Calculated properties

| crystal | symmetry | system | observed | method | remark | result |
|---|---|---|---|---|---|---|
| Nb-Ta-Mo compound Nb4TaMo | #164 | - | - | PBEsol | - | incompressibility 200 GPa |
| AlSb (aluminum antimonide) | - | (111) in-plane biaxial strain of +1% | unstrained AlSb (zincblende, F-43m): band gap = 1.6 eV (0 K) | HSEsol | - | calculated E_g 1.61 eV |
| ZrW2Si2 (zirconium tungsten silicide) | #127 | cell parameters taken from ZrTa2Si2 | - | WC | - | average DOS within approximately ±0.2 eV of the Fermi level 0.662 states/eV per atom |
| Rh2AuGe (rhodium gold germanide) | #123 | cell parameters taken from Rh2CuGe | - | PBEsol | without LO-TO splitting | highest phonon wavenumber at q = 0 (without LO–TO splitting) 309 cm-1 |
| baddeleyite-type HfO2 | - | at 6 gigapascals | HfO2 (P21/c): bulk modulus = 195 GPa (X-ray diffraction under pressure) | r2SCAN | - | incompressibility 200 GPa |
| Sn2S3 (tin sulfide) | #12 | - | - | r2SCAN+D3(BJ) | - | average DOS within approximately ±0.4 eV of the Fermi level 0.309 states/eV per atom; largest normal-mode wavenumber at the simulation cell's Brillouin-zone center 298.5 cm-1 |
| ordered ZrIn0.5Al0.5 | #123 | (100) in-plane biaxial strain of -0.5% | - | TASK | - | average DOS within approximately ±0.2 eV of the Fermi level 0.573 states/eV per atom; average band velocity magnitude at E_F 4.631 10⁵ m/s |
| Al6AsPS4 | C2/m | - | - | PBEsol | - | volume per atom 16.8 Å^3/atom |
| ZrTi2N3 (zirconium titanium nitride) | #187 | - | - | PBEsol | - | average DOS within approximately ±0.4 eV of the Fermi level 0.338 states/eV per atom; shear modulus (VRH average) 146.5 GPa; modulus of elasticity (Hill average) 374.0 GPa; single-crystal elastic constant C11 526.9 GPa; single-crystal elastic constant C12 156.1 GPa; single-crystal elastic constant C13 134.0 GPa |
| Ba-Au-Sn compound Ba2Au2Sn | #71 | (100) in-plane biaxial strain of -1.5% | - | PBEsol | - | wavenumber of the lowest-lying optical phonon at the Brillouin zone centre (negative if imaginary) 52.92 cm-1 |
| Sc3InY2N6 | P3m1 | - | - | r2SCAN | - | heat of formation -1.69 eV atom⁻¹ |
| ZnHfN2 | I-42d | +2.4% biaxial strain in the (001) plane, other dimensions held | - | PBEsol | - | calculated E_g 2.15 eV |
| NiPd2O4 | Cmmm | - | - | HSE06 | doubtful: it relaxed to a cell whose proportions differ from the given one's by over 8% | volume per atom 11.4 Å^3/atom |
| PtAs2 | Pa-3 | - | Debye temperature = 325 K (approximate) | PET-OMAD-S (machine-learned potential) | - | v_L (polycrystal) 4.797 km s⁻¹; transverse sound velocity v_t of the polycrystalline aggregate 2.687 km s⁻¹; Debye characteristic temperature from elastic data 340.3 K |
| ZnCuAl | Ama2 | - | - | PBEsol | - | heat of formation -0.10 eV atom⁻¹ |
| ilmenite TiNiO3 | R-3 | - | highest zone-centre phonon = 705 cm⁻¹ (powder, Raman spectroscopy) | PBEsol | not the ground state; without LO-TO splitting | highest phonon wavenumber at q = 0 (without LO–TO splitting) 659 cm-1 |
| CaMg2P2 (calcium magnesium phosphide) | #164 | - | - | B3PW91 | without LO-TO splitting | highest phonon wavenumber at q = 0 (without LO–TO splitting) 324 cm-1 |
| ordered KNa0.5Li0.5S0.5Se0.5 | #25 | - | - | PET-OMAD-S (machine-learned potential) | - | volume per atom 24.8 Å^3/atom |
| HfPtSi | P63mc | - | - | PET-OMat-S (machine-learned potential) | - | wavenumber of the lowest-lying optical phonon at the Brillouin zone centre (negative if imaginary) 79.50 cm-1 |
| Pt-Cu-Al compound PtCuAl2 | #225 | - | - | PET-OMAD-S (machine-learned potential) | without LO-TO splitting | highest phonon wavenumber at q = 0 (without LO–TO splitting) 289 cm-1 |
| CsKTe (cesium potassium telluride) | #216 | - | - | TASK | - | electron band mass 0.39 m0 |
| BaCoPtP2 | I-4m2 | - | - | PBEsol | - | calculated E_g 0.00 eV |
| CoPtSi | F-43m | on the lattice of IrPtSi | - | r2SCAN | - | calculated E_g 0.00 eV |
| delafossite CuScO2 | #166 | ε_biax = +1.5% in the (11-20) plane, all other strains zero | - | MACE-MPA-0 (machine-learned potential) | without LO-TO splitting | highest phonon wavenumber at q = 0 (without LO–TO splitting) 613 cm-1 |